DFT results

monoclinic Ba2AgIrS4 (space group C2/m, #12), m/n superlattice, m = 1, n = 1 by DFT-LDA (remark: doubtful: it includes the strain energy of another functional's geometry) => E_f -1.10 eV/atom
hexagonal NbTaAl (space group P63/mmc, #194) by WC (remark: doubtful: it includes the strain energy of another functional's geometry) => E_f -0.16 eV/atom
full-Heusler FeCo2Ge by PET-OMat-S (machine-learned potential) => E_f -0.17 eV/atom; vs measured: formation enthalpy -0.12 eV per atom (give or take 0.022, at 298 K, by direct synthesis calorimetry)
orthorhombic BaSrMgZnN (space group Pmmm, #47), m/n superlattice, m = 3, n = 3 by hybrid DFT (HSE06) => E_f -0.23 eV/atom
rhombohedral CsRbKCu3AsP (space group R3m, #160), m/n superlattice, m = 1, n = 1 by DFT-LDA (remark: doubtful: it includes the strain energy of another functional's geometry) => E_f -0.21 eV/atom
monoclinic LaYTa2O8 (space group Cm, #8), m/n superlattice, m = 2, n = 2 by SevenNet-l3i5 (machine-learned potential) => E_f -3.21 eV/atom
CdSnN2 (space group I-42d) by vdW-DF2 (remark: doubtful: it includes the strain energy of another functional's geometry) => E_f 0.19 eV/atom
CoGe2 (space group I4/mcm) by DFT (r2SCAN) => E_f 0.03 eV/atom
trigonal Ba2H2O2BrCl (space group P3m1, #156), m/n superlattice, m = 2, n = 2 by optPBE-vdW => E_f -2.26 eV/atom
trigonal ordered K0.5Na0.5CuTe0.5Se0.5 (space group P3m1, #156), m/n superlattice, m = 1, n = 1 by hybrid DFT (HSE06) => E_f -0.75 eV/atom
Ta2WMn (space group P4/mmm) by RPA@r²SCAN => E_f -0.14 eV/atom
tetragonal CrWNi6 (space group P4/mmm, #123), m/n superlattice, m = 1, n = 1 by PET-OMat-S (machine-learned potential) => E_f 0.06 eV/atom
orthorhombic ordered HfTe0.5Se0.5 (space group Pmc21, #26) by LAK (remark: doubtful: it includes the strain energy of another functional's geometry) => E_f -0.74 eV/atom
orthorhombic VRh (space group Cmmm, #65) by PET-OMat-S (machine-learned potential) => E_f -0.37 eV/atom
BaFeCoP2 (space group I-4m2) by DFT-LDA (remark: doubtful: it includes the strain energy of another functional's geometry) => E_f -1.01 eV/atom
tetragonal VPt (space group P4/mmm, #123) by DFT (PBEsol) => E_f -0.56 eV/atom
tetragonal ordered Co3Al0.5Ga0.5 (space group P4/nmm, #129), m/n superlattice, m = 2, n = 2 by MACE-MPA-0 (machine-learned potential) => E_f -0.15 eV/atom
tetragonal ordered CaPbAs0.5P0.5 (space group P4mm, #99) by DFT-LDA (remark: doubtful: it includes the strain energy of another functional's geometry) => E_f -0.68 eV/atom
1T-TaSe2 (space group P-3m1, #164) by MS2 (remark: doubtful: it includes the strain energy of another functional's geometry) => E_f -0.79 eV/atom
monoclinic ordered NbMo2.5W2.5 (space group P2/c, #13), m/n superlattice, m = 2, n = 2 by DFT (r2SCAN) => E_f -0.05 eV/atom
tetragonal CoIn2 (space group P4/mmm, #123) by DFT (PBEsol) => E_f -0.02 eV/atom
Mo4AlRuN2 (space group P-6m2), 2 + 2 superlattice by rMS-RPBEl (remark: doubtful: it includes the strain energy of another functional's geometry) => E_f -0.12 eV/atom
monoclinic Ir3PtCoNi (space group Pc, #7), m/n superlattice, m = 2, n = 2 by DFT (r2SCAN) (remark: doubtful: it includes the strain energy of another functional's geometry) => E_f 0.08 eV/atom
orthorhombic Ni2Pd2Si (space group Cmm2, #35), m/n superlattice, m = 2, n = 2 by PET-OMat-S (machine-learned potential) => E_f -0.29 eV/atom